DFT results

When MnP-type platinum silicide is calculated with r2SCAN, the formation energy is -0.7 eV per atom. Experiment gives it a formation enthalpy of -120 kJ/mol, or -0.62 eV/atom (298.15 K).
We ran r2SCAN on Nd4Cd15S21 (space group Cm, no. 8) and found that its formation energy is -1.2 eV per atom.
When Mg2HfAlB8 (space group P6/mmm, no. 191) is calculated with r2SCAN, the formation energy is -0.4 eV per atom.
We ran r²SCAN+rVV10 on Cu2HgSiTe3Se (space group Cm, no. 8) and found that its formation energy is -0.2 eV per atom.
We ran r2SCAN on Ba2InPaS6 (space group P21/c, no. 14) and found that its formation energy is -1.9 eV per atom.
When Lu2ZrO5 (space group Cmc21, no. 36) is calculated with r²SCAN0, the formation energy is -3.9 eV per atom.
We ran r2SCAN on YSc2ZrTiN5 (space group R3m, no. 160) and found that its formation energy is -2.0 eV per atom.
When cesium superoxide (CsO2) (space group Immm, no. 71) is calculated with HSE06+D3, the formation energy is -0.9 eV per atom. When CsO2 (I4/mmm) is measured, the formation enthalpy is -286.2 kJ/mol (single crystal, 298 K).
We ran r²SCAN+U on TlCuO (space group I41/acd, no. 142) and found that its formation energy is -0.6 eV per atom.
We ran r2SCAN on V2NiSi (space group P42/mmc, no. 131) and found that its formation energy is -0.4 eV per atom.
We ran r2SCAN on ScTc2 (space group Fd-3m) and found that its formation energy is -0.3 eV per atom.
We ran r2SCAN on TiTa2W3RuOs2Sn (space group P4/nmm, no. 129) and found that its formation energy is -0.3 eV per atom.